Crystal, Symmetry, observed, Method, Result
Br4FeLiTl, I-4, -, HSE06, theoretical lowest direct bandgap 3.62 eV; theoretical electronic band gap Eg with SOC included 3.53 eV
Ba2CaYCo8O14, P1, -, HSE06, theoretical lowest direct bandgap 2.08 eV
α-Cl2Pd, -, -, HSE06, theoretical lowest direct bandgap 2.84 eV; theoretical electronic band gap Eg with SOC included 2.32 eV
BiTeCl, P3m1, "BiTeCl (P63mc): band gap 0.77 eV (an absorption edge that doping may raise slightly, at 5 K, by infrared transmission, on thin flakes)", HSE06, theoretical lowest direct bandgap 1.89 eV; theoretical electronic band gap Eg with SOC included 0.80 eV; theoretical smallest same-k valence-to-conduction gap with SOC 0.83 eV
AgCuIn2S4, I-4, -, HSE06, theoretical lowest direct bandgap 1.25 eV; theoretical electronic band gap Eg with SOC included 1.24 eV
CsHgScSe3, Cmcm, -, HSE06, theoretical lowest direct bandgap 2.28 eV; theoretical electronic band gap Eg with SOC included 2.19 eV; theoretical smallest same-k valence-to-conduction gap with SOC 2.19 eV
Li2Rb2Se4Ti, P42/mcm, -, HSE06, theoretical lowest direct bandgap 2.73 eV; theoretical electronic band gap Eg with SOC included 2.69 eV
CsHgMoCl6, P312, -, HSE06, theoretical lowest direct bandgap 3.00 eV
C10H5N3O2, Pna21, -, r2SCAN+rVV10, theoretical lowest direct bandgap 2.24 eV
spodiosite-type Ca2ClCrO4, -, -, HSE06, theoretical lowest direct bandgap 2.35 eV
Bi3Br4EuO4, P4mm, -, HSE06, theoretical lowest direct bandgap 1.54 eV
Zn2MnTe3, Cc, -, HSE06, theoretical lowest direct bandgap 2.69 eV; theoretical electronic band gap Eg with SOC included 2.50 eV